First-principles data

Formula; Space group; Case; Functional; Remark; Result; expt.
ordered Hf0.5Ti1.5NbC3; No. 12; neutral Ti vacancy (VTi) (site 1 of 2), periodic cell with 36 atoms; r²SCAN; -; density of states within about 0.4 eV of the Fermi energy 0.239 states/eV per atom; -
CaV2O4; No. 141; -; r2SCAN+rVV10; -; highest spin magnetic moment among all atomic sites 1.601 μ_B; CaV2O4 (antiferromagnetic low-temperature phase, P21/c): ordered moment = 1.06 μB (for V, neutron powder diffraction)
Li4HF3; Pm-3m; neutral F vacancy, 32-atom cell; evGW0@r2SCAN; doubtful; theoretical max. energy gap near EF 4.169 eV; -
Si4GeSn3; P3m1; -; WC; -; density of states within about 0.4 eV of the Fermi energy 0.057 states/eV per atom; -